{"formula": "Ta8CoSi3", "sg": "P422", "xc": "r2SCAN meta-GGA", "DOS near EF (about ±0.4 eV) [states/eV per atom]": 0.612}
{"formula": "ordered TiS₀.₄Se₁.₂Te₀.₄", "sg": "P3m1, trigonal", "case": "+2% equibiaxial strain in (0001), other strain components zero", "xc": "HSE06 hybrid DFT", "DOS near EF (about ±0.4 eV) [states/eV per atom]": 0.269}
{"formula": "ordered Cr₂Al₀.₅In₀.₅B₂", "sg": "C2/m, monoclinic", "xc": "OFR2", "DOS near EF (about ±0.4 eV) [states/eV per atom]": 0.654, "energy of mixing ΔE_mix (reference states: Cr₂AlB₂ and Cr₂InB₂, both in space group Cmmm) [meV per atom]": 34.78}
{"formula": "ZrMo₂N₃", "sg": "R32, rhombohedral", "xc": "r2SCAN+D3(BJ)-ATM", "DOS near EF (about ±0.4 eV) [states/eV per atom]": 0.461}
{"formula": "V₆CN₅", "sg": "Amm2, orthorhombic", "case": "lattice fixed to that of Ta₆CN₅", "xc": "r2SCAN+SOC", "DOS near EF (about ±0.4 eV) [states/eV per atom]": 0.314}
{"formula": "NiCoS₂", "sg": "P-4m2, tetragonal", "xc": "optB88-vdW", "DOS near EF (about ±0.4 eV) [states/eV per atom]": 1.037, "largest atomic spin magnetic moment [Bohr magnetons]": 1.270}
{"formula": "TiGaSb", "sg": "P4/nmm", "xc": "DFT (PBEsol)", "DOS near EF (about ±0.4 eV) [states/eV per atom]": 0.796}
{"formula": "ordered Ba₀.₇₅Sr₀.₂₅GaSi", "sg": "P-6m2, hexagonal", "case": "uniaxially strained by -2.25% along [0001], zero transverse strain", "xc": "MS-PBEl", "DOS near EF (about ±0.4 eV) [states/eV per atom]": 0.428, "strain energy [meV per atom]": 3.923, "uniaxial tensile stress (negative in compression) [GPa]": -2.225}
{"formula": "Y₃Au₂In", "sg": "P4/mmm, tetragonal", "xc": "r2SCAN meta-GGA", "DOS near EF (about ±0.4 eV) [states/eV per atom]": 0.597, "frequency of the highest optical mode at Γ in the computed cell [cm^-1]": 174.7}
{"formula": "Nb₃VNi₈", "sg": "Immm, orthorhombic", "xc": "r2SCAN meta-GGA", "DOS near EF (about ±0.4 eV) [states/eV per atom]": 0.581, "frequency of the highest optical mode at Γ in the computed cell [cm^-1]": 271.1}
{"formula": "TaNb₂Si₃C₆", "sg": "P3m1, trigonal", "case": "lattice fixed to that of TaTi₂Si₃C₆", "xc": "vdW-DF2", "DOS near EF (about ±0.4 eV) [states/eV per atom]": 0.308}
{"formula": "ordered WZrS₃.₅Se₀.₅", "sg": "P3m1, trigonal", "case": "lattice fixed to that of W₂Mo₂S₇Se", "xc": "rVV10", "DOS near EF (about ±0.4 eV) [states/eV per atom]": 0.353}
{"formula": "beta-Ti3Au", "sg": "Pm-3n", "xc": "DFT (PBEsol)", "DOS near EF (about ±0.4 eV) [states/eV per atom]": 1.065}
{"formula": "AlGa3Te4", "sg": "Pm-3m", "xc": "r2SCAN meta-GGA", "DOS near EF (about ±0.4 eV) [states/eV per atom]": 0.368, "frequency of the highest optical mode at Γ in the computed cell [cm^-1]": 137.6}
{"formula": "Sc₆As₃TeSe₂", "sg": "C2/m, monoclinic", "xc": "HSE06 hybrid DFT", "DOS near EF (about ±0.4 eV) [states/eV per atom]": 0.349}
{"formula": "La₆As₂SbBiP₂", "sg": "C2/m, monoclinic", "xc": "TM", "DOS near EF (about ±0.4 eV) [states/eV per atom]": 0.160}
{"formula": "Ti₂CoAl₈", "sg": "P4/mmm, tetragonal", "case": "lattice fixed to that of Zr₂CoAl₈", "xc": "DFT-LDA", "DOS near EF (about ±0.4 eV) [states/eV per atom]": 0.500}
{"formula": "Pd₃Pt₅B₄", "sg": "Cm, monoclinic", "xc": "WC", "DOS near EF (about ±0.4 eV) [states/eV per atom]": 0.273}
{"formula": "Sr₃Li", "sg": "Pm-3m, cubic", "xc": "WC", "DOS near EF (about ±0.4 eV) [states/eV per atom]": 1.074}
{"formula": "Ca2Zn", "sg": "I4/mcm", "xc": "r2SCAN+rVV10", "remark": "doubtful", "DOS near EF (about ±0.4 eV) [states/eV per atom]": 0.800}
{"formula": "Ta₃Ir₆Cu₂Au", "sg": "Immm, orthorhombic", "xc": "GAM", "DOS near EF (about ±0.4 eV) [states/eV per atom]": 0.597, "energy of mixing ΔE_mix (reference states: TaIr₂Cu and TaIr₂Au, both in space group I4/mmm) [meV per atom]": 2.740}
{"formula": "ordered GdCoSi₁.₅Ge₁.₅", "sg": "C2, monoclinic", "xc": "v2-sregTM", "DOS near EF (about ±0.4 eV) [states/eV per atom]": 0.339, "spin polarization near EF [%]": -6.03, "largest atomic spin magnetic moment [Bohr magnetons]": 6.783}
{"formula": "Hf₃Fe₂Ni", "sg": "P4/mmm, tetragonal", "xc": "HSE06 hybrid DFT", "DOS near EF (about ±0.4 eV) [states/eV per atom]": 0.449}
{"formula": "VAu₄", "sg": "C2/m, monoclinic", "xc": "optB88-vdW", "DOS near EF (about ±0.4 eV) [states/eV per atom]": 0.737, "largest atomic spin magnetic moment [Bohr magnetons]": 1.972, "observed": "VAu4 (I4/m): ordered moment 1 μB (for V, pulsed-field magnetization)"}